Calculated properties

(10-10)-oriented Sc3Ru2Ir surface in #164, 3.9 Å film by HSE06 → calculated band gap 0.00 eV
TiCoAs in Pnma by r2SCAN → calculated band gap 0.00 eV
(10-10)-oriented Zr3MnAl3Si2 surface in #189, 17.0 Å film by r2SCAN → calculated band gap 0.00 eV
NaN3 in R-3m, (10-10) surface, 6.3 Å film by PBEsol → calculated band gap 2.33 eV
Hf2TiN2O3 in #38 by HSE06 → calculated band gap 3.23 eV
Mn3Ga2Al2, film with its surfaces parallel to the (100) planes, about 8 Å thick (on the ordered crystal's own axes) by HISS → calculated band gap 0.00 eV
AlNbC2 in R-3m, (11-20) surface, 6.2 Å film by HSE06 → calculated band gap 0.34 eV
Rh5Pt4 in I4/mmm, (001) surface, 7.7 Å film by PBEsol → calculated band gap 0.00 eV
SrCdSbBr in #12 by HSE06 → calculated band gap 1.07 eV
Al2PN in Cm by HSE06@PBE → calculated band gap 3.08 eV
ordered InP0.8Sb0.2 in #82 by HSE12 → calculated band gap 1.32 eV
Ti3Ni3GeSi2 in P-62m, (10-10) surface, 10.5 Å film by HSEsol → calculated band gap 0.00 eV
Ni3Al in P63/mmc by HSE06 → calculated band gap 0.00 eV; vs lab value: Ni3Al (Cu3Au type, Pm-3m): band gap = 0 eV (a metal, no gap)
(11-20)-oriented In3Al2P4Sb surface in #160, 6.2 Å film by r2SCAN → calculated band gap 0.65 eV
YMnAu4, film with its surfaces parallel to the (110) planes, about 8 Å thick, with Cu for the outermost Au by HSE06 → calculated band gap 0.00 eV
PtCu2Al in #119 by HSE06 → calculated band gap 0.00 eV
(11-20)-oriented HfZrCTe surface in #164, 8.7 Å film by r2SCAN+SOC → calculated band gap 0.00 eV
ordered YSe0.25S1.75 in #1 by HSE06 → calculated band gap 2.76 eV
SrZn2P2 in #164 by HSE06 → calculated band gap 1.52 eV; vs lab value: optical gap = 1.7 eV (an indirect gap, at an unstated temperature, from a diffuse-reflectance Tauc plot, on a powder)
(100)-oriented ordered Ca3Ga0.5Al0.5 surface in #139, 5.2 Å film by HISS → calculated band gap 0.00 eV
TaTi2SiC4 in P3m1, (11-20) surface, 6.5 Å film by r2SCAN+D3(BJ) → calculated band gap 0.00 eV
(11-20)-oriented In2Ga2AsSb3 surface in #156, 11.0 Å film by r2SCAN → calculated band gap 0.86 eV
In3PAs2 in #44 by LAK → calculated band gap 0.85 eV; vs lab value: In3PAs2 (alloy, F-43m): band gap = 0.7 eV (0 K, transmission edge and photoluminescence)
(10-10)-oriented Sc2Fe3Cu surface in #194, 12.5 Å film by HSE06 → calculated band gap 0.00 eV
LaRu2B2 in Fddd, (010) surface, 4.5 Å film by HSE06 → calculated band gap 0.00 eV
URu2Si2 in I4/mmm by HSE06 (remark: not the ground state) → calculated band gap 0.00 eV; vs lab value: band gap = 0 eV (a metal, no gap)
(010)-oriented GaAl4PAs4 surface in #8, 4.0 Å film by HISS → calculated band gap 2.96 eV
(11-20)-oriented ordered LaAs0.5Sb0.5 surface in #194, 11.0 Å film by HSE06 (remark: doubtful: the gap is so narrow that the bands may be crossed or inverted) → calculated band gap 0.04 eV
(100)-oriented Hf5C4N surface in #12, 9.4 Å film by HSE06 → calculated band gap 0.00 eV
(010)-oriented BiAs3Se6 surface in #11, 3.8 Å film by WC → calculated band gap 1.36 eV
(100)-oriented BaPdO3 surface in #12, 4.9 Å film by r2SCAN+rVV10 → calculated band gap 1.45 eV
zinc metavanadate (ZnV2O6) in #38, (110) slab, 7.4 Å film by HISS → calculated band gap 4.39 eV; vs lab value: bulk ZnV2O6 (C2/m): band gap = 2.09 eV (powder, diffuse reflectance)